At the r²SCAN+rVV10 level, Ga2SiSe in I-42d shows a calculated density of 4.47 g/cm³, an energy relative to competing phases of 42 meV atom⁻¹ and a cohesive energy (E_coh) of 3.69 eV per atom. According to DFT-r2SCAN, Rh6Ga5 in I4/mmm has a compression modulus of 211 GPa. At the DFT-r2SCAN level, the (332) surface of B5H9 in I4mm shows an E_surf of 0.04 J m-2. According to DFT-r2SCAN, V6FeNi in Pm-3 has a total magnetic moment per atom of 0.00 μB/atom. According to r²SCAN+rVV10, AgInTeSe in I212121 has an average volume per atom of 30.5 Å³/atom. According to DFT-r2SCAN, the (10-13) surface plane of hexagonal iron monogermanide in P6/mmm has a work function φ of 4.67 eV. According to DFT-r2SCAN, cubic silicon diphosphide has an elastic shear modulus of 89 GPa and a modulus of elasticity in tension of 214 GPa. At the DFT-r2SCAN level, ZnSn(BO3)2 in R-3 shows a calculated density of 5.20 g/cm³, an energy relative to competing phases of 12 meV atom⁻¹ and a cohesive energy (E_coh) of 5.61 eV per atom. At the DFT-r2SCAN level, La4O4Se3 in Amm2 shows an ε_s of 23.7. According to DFT-r2SCAN, the (31-1) surface plane of Th4Ge3N2 in C2/m has a work function φ of 3.42 eV. At the AFQMC on the volume (with the RPA's size correction and r²SCAN's curve) level, YAlCO in P63mc shows an AFQMC bulk modulus of 164.7 GPa and a V_AFQMC of 13.39 Å³/atom. At the r²SCAN+rVV10 level, ordered MgTe0.75Se0.25 in P-4m2 shows an elastic shear modulus of 14 GPa and a modulus of elasticity in tension of 37 GPa. According to DFT-r2SCAN, CaAuTl in Cmcm has an average volume per atom of 25.5 Å³/atom. According to DFT-r2SCAN, B18H16S2 in P21/c has an elastic shear modulus of 2 GPa and a modulus of elasticity in tension of 6 GPa. According to DFT-HSE06, KScP2O7 (potassium scandium pyrophosphate) in P21/c has a calculated E_gap of 7.11 eV. According to DFT-r2SCAN, the (100) surface plane of orthorhombic perovskite scandium orthoaluminate has an E_surf of 1.82 J m-2. According to r²SCAN+rVV10, LuRhGe in Pnma has an average volume per atom of 17.6 Å³/atom. Experimentally, it has a volume of 17.73 Å³/atom (diffraction). At the PBEsol+DMFT at 600 K with a fixed double counting, paramagnetic level, Nb3Fe8Al in P3m1 shows a paramagnetic DMFT band gap of 0.0 eV, a mass enhancement m*/m from DFT+DMFT of 2.02, a coefficient of the T-linear electronic heat capacity per formula unit in DMFT of 98.8 mJ/(mol K²), a largest single-axis instantaneous local moment from dynamical mean-field theory of 2.01 μB and a largest long-lived local moment along one axis in paramagnetic DMFT of 0.91 μB. According to DFT-r2SCAN, the (011) surface plane of Y6Ir5 in Immm has an E_surf of 1.46 J m-2. At the r²SCAN+rVV10 level, defect chalcopyrite mercury selenogallate shows an elastic shear modulus of 21 GPa and a modulus of elasticity in tension of 55 GPa. According to derived from AFQMC on cohesion (with the RPA's size correction), LiGe2N3 in Cmc21 has a correlation component E_coh^corr of the cohesive energy of 2.14 eV per atom. According to DFT-r2SCAN, the (010) surface plane of K2NaAlP2 in Ibam has an E_surf of 0.19 J m-2. According to DFT-r2SCAN, Magnéli phase V5O9 in P-1 has a compression modulus of 213 GPa. At the r²SCAN+DMFT at 600 K level, CoCrO4 (cobaltous chromate) in Cmcm (double counting: following, bands: r2scan, kelvin: 600) shows a minimum of the magnetic-ion character at the VBM and at the CBM (DMFT, 0 if gapless or if the gap is set by a wide band) of 8 %.